Calculated properties

PBEsol0 run on CrRbS2 (space group No. 160), +2% biaxial strain in the (10-10) plane finished: largest local spin magnetic moment μ_spin = 3.026 Bohr magnetons, E(ε) − E(0) = 6.709 meV per atom, average in-plane stress (tensile positive) = 2.507 GPa
DFT (r2SCAN) run on SnIr (space group No. 63) finished: DOS within ~0.4 eV of EF = 0.401 states/eV per atom, highest Γ-point phonon frequency of the simulation cell = 202.8 cm-1
MACE-MPA-0 (machine-learned potential) run on InTlNa2Br4 (space group No. 10) finished: volume = 33.2 A^3/atom
DFT-PBEsol run on WCo (space group No. 221), on the lattice of CoFe finished: magnetization M = 0.00 μ_B/atom
HSE12s run on Ir4YMg (space group No. 216) finished: volume = 16.9 A^3/atom
r²SCAN+rVV10 run on Ni2CaSiAs (space group No. 107) finished: DOS within ~0.2 eV of EF = 0.601 states/eV per atom
SCAN+rVV10 run on tetragonal bismuth(III) oxychloride finished: volume = 18.5 A^3/atom; vs measured: volume = 18.49 Å³/atom (293 K, diffraction)
DFT-PBEsol run on TaNbAsP (space group Pc) finished: lowest ω_opt(Γ) (< 0 if imaginary) = 116.0 cm-1
DFT (r2SCAN) run on AgCd2InO4 (space group I-42m), on the lattice of AgZn2InO4 finished: mean distance to the closest neighbouring atom = 2.029 Å, average nearest-neighbor distance at the 4-coordinate Cd site = 2.077 Å
DFT-PBEsol run on ScHf2Pt3 (space group P4/mmm) finished: lowest ω_opt(Γ) (< 0 if imaginary) = 42.51 cm-1
PET-OMat-S (machine-learned potential) run on Ga2CuLiSe4 (space group No. 121) finished: bulk modulus B0 = 48 GPa
MS1 run on AlPdAuZr (space group No. 216) finished: DOS within ~0.2 eV of EF = 0.438 states/eV per atom, avg. Fermi velocity vF = 6.044 10⁵ m/s
DFT (LDA) run on NaGaSTe (space group P-3m1) finished: DOS within ~0.2 eV of EF = 0.639 states/eV per atom
DFT-PBEsol run on PbNb3 (space group No. 63) finished: DOS within ~0.2 eV of EF = 0.841 states/eV per atom
hybrid DFT (HSE06) run on Ta2VAlN2 (space group P4/nmm) finished: DOS within ~0.4 eV of EF = 0.301 states/eV per atom
DFT-PBEsol run on CdSrO2 (space group No. 166) finished: stiffness matrix element C33 = 169.4 GPa, stiffness matrix element C44 = 41.90 GPa, ν (Hill average) = 0.341, isotropic aggregate VP = 5.051 km/s, polycrystalline transverse sound velocity = 2.478 km/s, elastic Debye temperature θD = 339.1 K
N12 run on AlPS2Se2 (space group No. 5) finished: effective mass of electrons = 0.82 m_0
DFT-PBEsol run on NiRhIrTa (space group No. 47) finished: ν (Hill average) = 0.284, isotropic aggregate VP = 5.505 km/s, polycrystalline transverse sound velocity = 3.025 km/s, elastic Debye temperature θD = 419.5 K
hybrid DFT (HSE06) run on AuK5Cl4 (space group No. 12) finished: computed band gap Eg = 3.95 eV
hybrid DFT (HSE06) run on CuNi2Mo (space group No. 123), on the lattice of MoPt2Cu (remark: doubtful) finished: avg. Fermi velocity vF = 5.518 10⁵ m/s
DFT-PBEsol run on Cd2BeSe3 (space group No. 156) finished: harmonic average of the effective mass of holes over crystal directions = 0.262 m_0, modulus of rigidity (Hill average) = 18.69 GPa, VRH Young's modulus = 50.46 GPa, stiffness matrix element C11 = 76.11 GPa, stiffness matrix element C12 = 39.71 GPa
MN12-SX run on Be2KCsBr6 (space group No. 8), -0.75% biaxial strain in the (100) plane finished: computed band gap Eg = 4.72 eV
SCAN run on BeLi2Si (space group No. 216) finished: formation enthalpy = -0.18 eV atom⁻¹
r²SCAN+D3(BJ) run on Ga2AgNaS4 (space group No. 121) finished: computed minimum vertical band gap = 1.743 eV
DFT-PBEsol run on PbSn7O12 (space group No. 1) finished: harmonic average of the effective mass of holes over crystal directions = 1.362 m_0, modulus of rigidity (Hill average) = 45.00 GPa, VRH Young's modulus = 116.2 GPa, highest Γ-point phonon frequency of the simulation cell = 614.4 cm-1, ΔE_mix vs. P21/c Pb2O3 and P21/c Sn2O3 = 60.03 meV per atom, ν (Hill average) = 0.291
PBEsol on HSE06 bands + spin-orbit coupling run on SnCaSr (space group No. 216) finished: μn (directional avg., T = 300 K) = 93.32 cm2/V·s
revTPSS run on In3AsS2 (space group No. 71) (remark: doubtful: it includes the strain energy of another functional's geometry) finished: formation enthalpy = -0.36 eV atom⁻¹
DFT-PBEsol run on ordered NiAl0.5Ga0.5 (space group No. 123), on the lattice of Pd2AlGa finished: magnetization M = 0.00 μ_B/atom
DFT (LDA) run on GaYGe2 (space group No. 123) finished: computed band gap Eg = 0.00 eV
DFT (LDA) run on silicon monophosphide (space group No. 166), at 4.5 GPa finished: lowest ω_opt(Γ) (< 0 if imaginary) = 97.93 cm-1
DFT (r2SCAN) run on Ta3VPd4 (space group I4mm) finished: computed band gap Eg = 0.00 eV
DFT (r2SCAN) run on IrCdAgH6 (space group No. 216) finished: harmonic average of the effective mass of holes over crystal directions = 0.987 m_0